[optB88-vdW] rhombohedral In7As4Sb3 (space group R3, no. 146) (remark: doubtful: it includes the strain energy of another functional's geometry): energy of formation = -0.16 eV/atom
[N12] diamond cubic Si (space group Fd-3m), (311) surface, 6.6 Å film, hydrogen-capped: calculated band gap = 1.92 eV; vs measured: bulk Si (cubic, Fd-3m): band gap = 1.12 eV (298 K)
[HSE06] NiCN2 (space group Cmcm), As substituting for N, 1 in 16 (remark: doubtful: it includes the strain energy of another functional's geometry): substitution energy = 3.83 eV
[r2SCAN] rhombohedral YLaPS (space group R3m, no. 160): energy of formation = -2.18 eV/atom
[PBEsol] CoRh3As4S4 (space group R3): energy of formation = -0.66 eV/atom
[r2SCAN] orthorhombic Pd3B (space group Pnma, no. 62): density of states within about 0.4 eV of the Fermi level = 0.361 states/eV per atom
[r2SCAN] Ca2ZrSnN4 (space group P2/m), Sb substituting for Ca (site 2 of 2), 1 in 8: lattice constant a = 5.782 Å, lattice constant b = 3.298 Å, lattice constant c = 5.976 Å, mean distance from the doped site to its 6 nearest neighbours = 2.523 Å, change in volume per atom = 1.422 %
[HSE06] MgCu2GeSe4 (space group I-42m), neutral Cu vacancy, 32-atom cell: calculated widest gap near the Fermi level = 1.400 eV, calculated gap between filled and empty levels = 0.000 eV
[r2SCAN+rVV10] (010)-oriented orthorhombic GaNi2Y2 surface (space group Immm, no. 71), slab thickness = 10.6 Å: work function = 3.85 eV
[HSE06] tetragonal TiSn2O4 (space group P4_2/mbc, no. 135), tungsten dopant on a titanium site (W_Ti), 1 in every 4 substituted (remark: doubtful): net spin moment of the cell = 0.000 μB
[PBEsol] ScY4Sb5, slab model of the (100) surface, film thickness ~14 Å, {310}-oriented with respect to the parent cubic axes, Lu in place of the outermost Y: calculated band gap = 0.00 eV
[r2SCAN+SOC] La2Pd4AgSb3 (space group C222), Bi substituting for Sb (5-fold site), 1 in 9 (remark: doubtful: it includes the strain energy of another functional's geometry): substitution energy = 0.85 eV
[HSE06+D3] rhombohedral HfSeH2 (space group R-3m, no. 166), 2D form, 2-layer slab: electron affinity = 4.55 eV
[PBEsol] hexagonal PtHf6P2 (space group P-62m, no. 189): lowest optical phonon at the zone centre (negative if imaginary) = 80.58 cm⁻¹
[HSE06+D3(BJ)] monoclinic Pt4S3Se3Te2 (space group Cm, no. 8), 2D form, 1-layer slab (remark: doubtful: it includes the strain energy of another functional's geometry): energy of formation = -0.33 eV/atom
[HISS] (110)-oriented orthorhombic Nb3SiN surface (space group Cmcm, no. 63), slab thickness = 12.5 Å: density of states within about 0.2 eV of the Fermi level = 0.350 states/eV per atom
[PBEsol] HfFe4Ge2 (space group P42/mnm): lowest optical phonon at the zone centre (negative if imaginary) = 79.18 cm⁻¹
[vdW-DF2] rhombohedral MnPbNa2Br6 (space group R3, no. 146): largest spin moment on one atom = 4.373 μB
[r2SCAN+D3(BJ)] SnPtS4 (space group P-3m1), neutral Sn interstitial, 36-atom cell (remark: doubtful: the moment doesn't fit the electron count, so bands are partly filled on this k-mesh): net spin moment of the cell = 1.08 μB, largest spin moment on one atom = 0.062 μB
[r2SCAN] tetragonal SnNi2La2 (space group P4/mbm, no. 127): lattice constant a = 7.581 Å, lattice constant c = 3.907 Å
[LDA] (001)-oriented orthorhombic CuRb2Cl2Br2 surface (space group Cmce, no. 64), slab thickness = 7.1 Å: calculated band gap = 0.68 eV; vs measured: bulk CuRb2Cl2Br2 (Cmce): optical gap = 1.88 eV (powder, called the band gap by the source)
[PBEsol] (110)-oriented monoclinic RuO2 surface (space group C2/m, no. 12), slab thickness = 9.0 Å: calculated band gap = 0.00 eV; vs measured: bulk RuO2 (phase not stated): band gap = 0 eV (metallic, no gap)
[r2SCAN] InAl3P4 (space group R3m), Cd substituting for In, 1 in 4: substitution energy = 1.07 eV
[HISS] TiCoSi (space group P31m), Y substituting for Ti, 1 in 9: density of states within about 0.4 eV of the Fermi level = 0.299 states/eV per atom
[HSE06] (110)-oriented tetragonal CoFe4Si surface (space group P4/mmm, no. 123), slab thickness = 7.9 Å (remark: doubtful: it includes the strain energy of another functional's geometry): surface energy = 1.85 J/m2
[HSE06] zircon-type VLuO4 (space group I4_1/amd, no. 141), tungsten dopant on a lutetium site (W_Lu), 16.7% W-doped: calculated gap between filled and empty levels = 2.072 eV, net spin moment of the cell = 3 μB, largest spin moment on one atom = 0.748 μB
[PET-OMAD-S (machine-learned potential)] LaCuAuGe2 (space group I-4m2), neutral Au-on-La antisite, 25-atom cell, from the pure elements: defect formation energy = 4.05 eV
[PBEsol] Sn3Ni2, slab model of the (0001) surface, around 12 angstroms thick, outermost tin swapped out for germanium: mean distance to the nearest neighbour = 2.538 Å, height between the outermost atoms = 9.939 Å, distance from a replaced site to the nearest atom of the rest of the film = 2.477 Å
[HSE06] (11-20)-oriented trigonal Co2Rh3Ru surface (space group P3m1, no. 156), slab thickness = 4.0 Å: density of states within about 0.2 eV of the Fermi level = 0.348 states/eV per atom, spin polarisation near the Fermi level = -7.81 %, largest spin moment on one atom = 2.258 μB
[PBEsol] defect chalcopyrite Al2HgS4, neutral mercury-on-sulfur antisite defect (Hg_S), 35-site supercell, all Δμ = 0 relative to the elemental phases: defect formation energy = 3.72 eV
[r2SCAN] alpha-AuTi, zirconium dopant on a gold site (Zr_Au), 1 in every 16 substituted: substitution energy = 1.46 eV
[HSE06] Zr2MoB6 (space group P6/mmm), (10-10) surface, 18.6 Å film: density of states within about 0.2 eV of the Fermi level = 0.237 states/eV per atom